According to r2SCAN, Hf₄C₂AsSe (112̄0) in P6̄m2 (5.1 Å slab) has a work function of 3.7 eV.
At the r2SCAN level, the neutral Au_Pd defect (site 2 of 2) in Pd₃AuTe₈ (palladium gold telluride) in C2/m (calculated in a cell of 36 atoms) shows a density of states within about 0.4 eV of the Fermi level of 0.485 states/eV per atom.
At the r2SCAN level, the neutral Va_Se defect (site 6 of 6) in Pb₅Sn₂Se₆Te in P1 (calculated in a cell of 28 atoms) shows a calculated gap between filled and empty levels of 0.000 eV.
At the PBEsol level, the (112̄0) face of Ta₂MoN₃ (tantalum molybdenum nitride) in P6̄m2 (8.7 Å slab) shows a work function of 4.5 eV.
At the vdW-DF2 level, the (100) face of VMoN (vanadium molybdenum nitride) in P4/nmm (7.2 Å slab) shows a net moment of 0.1 μB/atom.
At the TM level, a nanosheet of PdSnSe₄ (palladium tin selenide) in P2/m (1 ML) shows an electron affinity of 5.1 eV.
At the PET-OMat-S (machine-learned potential) level, Ca₆SeTeS₄ in C2 shows an energy of formation of -2.0 eV/atom.
At the r2SCAN level, the neutral Va_Zr defect (14-fold site) in intermetallic Zr₃Mn₂Au in P4/mmm (calculated in a cell of 24 atoms) shows a mean outward shift of the defect site's first shell of neighbours of 0.013 Å and a largest shift of a host atom of 0.154 Å.
According to r2SCAN+rVV10, Sn2PtS3Se3 in P3m1 (remark: doubtful: it includes the strain energy of another functional's geometry) has an energy of formation of -0.5 eV/atom.
At the r2SCAN+rVV10 level, Au substituting for Cu (site 2 of 2) in Cu3Zn in I4/mmm (1 in 24) shows a density of states within about 0.4 eV of the Fermi level of 0.262 states/eV per atom.
According to vdW-DF-cx, La4Pt4MgIn in P4/m (remark: doubtful: it includes the strain energy of another functional's geometry) has an energy of formation of -1.0 eV/atom.
At the v2-sregTM level, the Ga_Se defect in EuSeO₃Cl in Pnma (on 1 of 4 sublattice sites) shows a density of states within about 0.4 eV of the Fermi level of 0.674 states/eV per atom, a spin polarisation near the Fermi level of 94.72 %, a net spin moment of the cell of 23 μB and a largest spin moment on one atom of 5.929 μB.
At the r2SCAN level, Lu substituting for La in LaInOSe2 in Aem2 (1 in 8) shows a lattice constant a of 13.43 Å, a lattice constant b of 5.795 Å, a lattice constant c of 5.876 Å, a mean distance from the doped site to its 4 nearest neighbours of 2.212 Å and a change in volume per atom of -1.375 %.
According to MACE-MPA-0 (machine-learned potential), the (001) surface of Bi2O2Se in C2/c (11.5 Å film) has a surface energy of 0.4 J/m2.
In the lab, Ni (Fm-3m) shows a C44 of 124.7 GPa (cubic, single crystal, 298 K), an ordered moment of 0.6 μB (fcc, for Ni, 0 K, neutron diffraction), a Poisson's ratio of 0.306 (isotropic, unmagnetised), a longitudinal speed of sound of 5777 m/s (fcc, polycrystal), a transverse speed of sound of 2960 m/s (from measured elastic properties) and a Debye temperature of 450 K (low-temperature value). According to r2SCAN, face-centered cubic Ni has an elastic constant C44 of 142.2 GPa, a largest spin moment on one atom of 0.750 μB, a Poisson's ratio (Hill average) of 0.290, a longitudinal speed of sound in a polycrystal of 6.235 km/s, a transverse speed of sound in a polycrystal of 3.388 km/s and an elastic Debye temperature of 513.3 K.
According to r2SCAN+D3(BJ), a nanosheet of MoSeTe in Pnnm (1 ML) has a cleavage energy of 0.4 J/m2.
According to OFR2, the Hg_In defect in InAuZrTe₃ (indium gold zirconium telluride) in P1̄ (on 1 of 6 sublattice sites) (remark: doubtful: it includes the strain energy of another functional's geometry) has a substitution energy of 0.3 eV.
Experimentally, TaN (P-6m2) has a bulk modulus of 369 GPa (powder, synchrotron XRD in a diamond anvil cell to 41 GPa). According to HSE06, θ-TaN in P-6m2 has a bulk modulus of 373 GPa.
At the r2SCAN level, the Ir_Pt defect in intermetallic CoPtNi₂ in P4mm (on 1 of 8 sublattice sites) shows a density of states within about 0.4 eV of the Fermi level of 1.057 states/eV per atom, a spin polarisation near the Fermi level of -66.05 %, a net spin moment of the cell of 30.96 μB and a largest spin moment on one atom of 2.065 μB.
Measurements on MnGeO3 (orthopyroxene (enstatite type), Pbca) find an ordered moment of 4.04 μB (for Mn, 4.2 K, second Mn sublattice, neutron diffraction). At the PBEsol+SOC level, post-perovskite MnGeO₃ (remark: not the ground state) shows a largest spin moment on one atom of 4.451 μB and a largest orbital moment on one atom, in size of 0.001 μB.
At the MVS level, the (0001) surface of TiPt2Al4 in R-3m (13.8 Å film) shows a work function of 4.4 eV.
According to PBEsol, a neutral N vacancy (next to 2 Hf, 2 Ti and 2 Zr) in Hf3Zr3Ti2N8 in Cm (48-atom cell, from the pure elements) has a defect formation energy of 3.3 eV.
According to HISS, the (11-20) surface of HfNi2As2 in P-3m1 (5.9 Å film) has a density of states within about 0.2 eV of the Fermi level of 0.255 states/eV per atom.
At the HSE06 level, the Al_Ga defect (site 1 of 3) in intermetallic Ca₂IrPd₃Ga₄ in C222 (on 1 of 12 sublattice sites) shows a density of states within about 0.4 eV of the Fermi level of 0.340 states/eV per atom.